When Cd7 S8 Zn1 (space group P3m1) (in the Cd7ZnSe8 lattice) is calculated with SG4, the theoretical Eg (direct) is 0.890 eV.

When Ge2 S2 Se1 (space group Cc) is calculated with LDA+SOC, the theoretical Eg (direct) is 1.747 eV.

We ran r²SCANh on delafossite CuGaO2 (space group R-3m) (at 10 gigapascals) and found that its theoretical Eg (direct) is 3.599 eV. When CuGaO2 (Pna21) at ambient pressure is measured, the band gap is 1.47 eV (powder, diffuse reflectance absorption edge).

We ran HSE06 hybrid DFT on Al2 In1 P2 Sb1 (space group Imm2) (in the InAl2P2As lattice) and found that its theoretical Eg (direct) is 0.731 eV.

We ran HISS+SOC on TaAsO5 (space group P4/nmm) (on the lattice of TaPO5) and found that its theoretical Eg (direct) is 7.253 eV.

We ran HSE06 hybrid DFT on Al2 In1 N4 Sc1 (space group P2/m) (+1% (001) biaxial strain) and found that its theoretical Eg (direct) is 3.145 eV.

When F6 Ga1 Nb1 (space group P312) (+1.6% (0001) biaxial strain) is calculated with HSE03, the theoretical Eg (direct) is 3.997 eV.

When Ca2GaNbO6 (space group I4/m) is calculated with DD-RSH-CAM+SOC, the theoretical Eg (direct) is 6.636 eV.

We ran HSE06 hybrid DFT on Al4 As3 Sb1 (space group Pmm2) (-0.5% (001) biaxial strain) and found that its theoretical Eg (direct) is 1.500 eV.

We ran HSE06 hybrid DFT on Na2 Rb2 Se1 Te1 (space group P4mm) (in the Cs2Na2SeTe lattice) and found that its theoretical Eg (direct) is 2.485 eV.

We ran HISS on Al1 Ga5 N6 (space group Cmmm) ((001) biaxial strain, ε∥ = +2%, ε⊥ = 0) and found that its theoretical Eg (direct) is 2.848 eV.

We ran DFT (PBEsol) on Br6 Cs1 Ge1 Sb1 (space group P312) and found that its theoretical Eg (direct) is 2.664 eV.